WC predicts that Zn₂Pb in Fm-3m has a lowest optical phonon at the zone centre (negative if imaginary) of 70.30 cm⁻¹.
PBE predicts that TiWGe4 in P4/mmm has an energy of formation of -0.08 eV per atom.
Measurements on Ta (Im-3m) find a volume of 18.06 Å³/atom (diffraction). r2SCAN predicts that body-centered cubic Ta has a volume of 18.2 Å³ per atom.
SCAN gives ordered K₀.₅Na₁.₅O in Pn-3m a volume of 16.3 Å³ per atom.
PBE predicts that ordered Sc₀.₅In₀.₅N in R-3m has a hole mass (harmonic mean over directions) of 0.413 m_e.
LDA predicts that Al3NAs2 in I-4m2 has a volume of 17.2 Å³ per atom.
PBEsol predicts that AgAuSn in I4/mmm has a lowest optical phonon at the zone centre (negative if imaginary) of 40.27 cm⁻¹.
In experiments on ZnO (P63mc), the electron mass is 0.24 mₑ. r2SCAN predicts that ZnO has a mean electron mass of 0.19 electron masses.
PBEsol predicts that ZnAlInSe4 in I-4 has a hole mass (harmonic mean over directions) of 0.305 m_e, a shear modulus (Hill average) of 21.46 GPa, a Young's modulus (Hill average) of 54.37 GPa, an elastic constant C11 of 57.09 GPa, an elastic constant C12 of 34.99 GPa and an elastic constant C13 of 27.51 GPa.
When unstrained InP (cubic (-43m), F-43m) is measured, the band gap is 1.35 eV. HSE06@PBE gives InP (-1.2% axial strain in the [110] direction) a calculated band gap of 1.31 eV.
revTPSS gives InAl2P2N in P3m1 (remark: doubtful: the gap is so narrow that the bands may be crossed or inverted) a calculated smallest direct gap of 0.060 eV.
In experiments on RuO2 (P42/mnm), the band gap is 0 eV (rutile, metallic, no gap). PBE predicts that rutile-type RuO₂ has a calculated band gap of 0.00 eV.
As measured, YNi2B2C (I4/mmm) has a = 3.52 Å (approximate). PBEsol gives YNi2B2C in I4/mmm a lattice constant a of 3.506 Å, a lattice constant c of 10.31 Å, a density of 6.290 g/cm³ and a mean distance to the nearest neighbour of 1.847 Å.
Measurements on BP (F-43m) find a smallest direct gap of 4.25 eV (film, photo- and electroreflectance). GW (G0W0@PBE) gives zincblende BP in F-43m ((001) biaxial strain, ε = -3%) a calculated smallest direct gap of 4.168 eV.
PBEsol predicts that LiSbTe2 in R-3m has an energy of formation of -0.45 eV per atom.
r2SCAN predicts that γ-TiAl (+1% axial strain in the [110] direction) has a density of states within about 0.2 eV of the Fermi level of 0.786 states/eV per atom, a mean Fermi velocity of 4.129 10⁵ m/s, a Drude plasma energy (mean over directions) of 5.006 eV, a resistivity times mean free path, ρλ (mean over directions) of 9.069 10⁻¹⁶ Ω m², an energy relative to the unstrained cell of 0.773 meV/atom and a uniaxial stress, positive in tension of 1.394 GPa.